| Formula | Symmetry | Case | Functional | Remark | Result | expt. |
|---|---|---|---|---|---|---|
| alpha-TeO2 | - | - | hybrid DFT (HSE06) | - | computed direct gap Eg,dir 4.258 eV | smallest direct gap 3.79 eV (alpha-TeO2 (paratellurite), powder, diffuse reflectance spectroscopy) |
| hexagonal TiMoN2 | No. 174 | W dopant on a Mo site (W_Mo) (site 1 of 3), site fraction 1/9 | DFT (LDA) | doubtful: it includes the strain energy of another functional's geometry | substitution energy 0.07 eV | - |
| clinoenstatite-type MgGeO3 | - | - | rigid-ion Morse (force field) | - | V/N 11.6 Å³/atom | volume 10.88 Å³/atom (293 K, diffraction) |
| ScInN2 | R-3m | Mg substituting for In, under +1.6% of biaxial strain in the (0001) plane ({111} on the underlying cubic axes), 1 in 7 | DFT-PBEsol | - | a 3.300 Å; unit-cell edge length c 15.32 Å; average distance from the impurity site to the 6 nearest atoms 2.321 Å; relative change in volume per atom -0.596 % | - |